Calculated properties

crystal	space group	system	functional	result	measured
ordered Sn₀.₅Si₀.₅S₂	P3m1	-	HSE06	theoretical bandgap energy 1.73 eV	-
CuBiTe2	R-3m	at 1.5 GPa	r2SCAN	relative volume variation -2.451 %	-
nitratine (sodium nitrate)	R-3c	ε_biax = -3% in the (0001) plane	r2SCAN	theoretical bandgap energy 3.49 eV	-
CoFeNiPt	Pmmm	ε_biax = -2.4% in the (010) plane	PBEsol	length of lattice vector a 3.498 angstrom; lattice constant b 3.709 angstrom; c lattice constant 3.596 angstrom; density 13.12 g cm⁻³; average nearest-neighbour interatomic distance 2.508 angstrom; d_min(Co–first shell) 2.508 angstrom	-
CeHf₃Si₄	Pm	ε_[100] = +1%, uniaxial	SevenNet-l3i5 (machine-learned potential)	volume 18.5 Å³ per atom	-
GeSiO4	Pmn21	-	PBE	formation energy -2.09 eV/atom	-
AlB2-type HfB2	P6/mmm	+3% uniaxial strain along [0001]	PBEsol	volume 9.9 Å³ per atom	unstrained HfB2 (P6/mmm): volume = 9.90 Å³/atom (diffraction)
CuPt-ordered InAlP2	R3m	-3.6% biaxial strain in the (0001) plane	GFN1-xTB (tight binding)	strain energy E_s 27.46 meV atom⁻¹; mean in-plane stress σ_∥ (positive = tensile) -5.358 GPa	-
TaMoIr3Co3	Amm2	-1.5% biaxial strain in the (010) plane	PBE	near-Fermi-level density of states (DOS, window half-width ≈ 0.2 eV) 0.705 states/eV per atom	-
ordered Sn₀.₃₇₅Ge₀.₆₂₅	Pm	pressure: 2 GPa	r²SCAN+D3(BJ)	volume 26.1 Å³ per atom	-
S₈Sn₃Ti	R-3m	-	r2SCAN	average electron effective mass 0.53 m0	-
tetragonal SrTiO3	I4/mcm	-	revPBE	volume 12.4 Å³ per atom	volume = 11.84 Å³/atom (diffraction)
FeMnNi₆	P4/mmm	ε_biax = -3% in the (001) plane	PBE	near-Fermi-level density of states (DOS, window half-width ≈ 0.2 eV) 0.743 states/eV per atom; near-E_F spin polarization -33.48 %; maximum spin magnetic moment on a single atom 3.079 μB	-
AlIn₅P₆	Pm	ε_biax = +1% in the (001) plane	HSE06@PBE	theoretical bandgap energy 1.35 eV	-
white tin (tin)	-	-	r2SCAN	near-Fermi-level density of states (DOS, window half-width ≈ 0.2 eV) 0.442 states/eV per atom; ⟨v_F⟩ 13.40 10⁵ m/s; ħω_p (directional average) 9.085 eV; ω_p (basal plane) 9.341 eV; Drude plasma frequency for light polarized along c 8.552 eV; direction-averaged ρλ 8.668 10⁻¹⁶ Ω m²	-
NaOH (sodium hydroxide)	Pbcm	-	r²SCAN+D4	theoretical bandgap energy 4.42 eV	-
AsIMg₂	R3m	ε_[11-20] = +1.5%, uniaxial	HSE06@PBE	theoretical bandgap energy 1.44 eV	-
BrGeI₂Rb	Cm	ε_[001] = +2.4%, uniaxial	PBE0	theoretical bandgap energy 2.16 eV	-
alpha-lead(II) oxide	P4/nmm	ε_biax = -1.5% in the (001) plane	PET-OMat-S+D3(BJ) (machine-learned potential)	wavenumber of the lowest-lying optical phonon at the Brillouin zone centre (negative if imaginary) 83.06 cm-1	-
2H-MoTe2	P63/mmc	-	vdW-DF-cx	volume 25.1 Å³ per atom	volume = 24.96 Å³/atom (diffraction)
Al₈MoTi₃	Imm2	ε_biax = +3% in the (001) plane	r2SCAN	near-Fermi-level density of states (DOS, window half-width ≈ 0.4 eV) 0.549 states/eV per atom; strain energy E_s 18.20 meV atom⁻¹; mean in-plane stress σ_∥ (positive = tensile) 5.838 GPa	-
Co₂Rh	P-3m1	-	PBEsol	length of lattice vector a 2.569 angstrom; c lattice constant 12.22 angstrom; density 10.50 g cm⁻³; average nearest-neighbour interatomic distance 2.464 angstrom; d_min(Co–first shell) 2.417 angstrom; distance from Co to its farthest first-shell neighbor 2.569 angstrom	-
ordered Sn₀.₂₅Ge₀.₇₅	P-4m2	-	LDA	near-Fermi-level density of states (DOS, window half-width ≈ 0.2 eV) 0.050 states/eV per atom	-
Ba3Ti2SnO9	Cmmm	+2.4% uniaxial strain along [100]	HSE03	theoretical bandgap energy 3.42 eV	-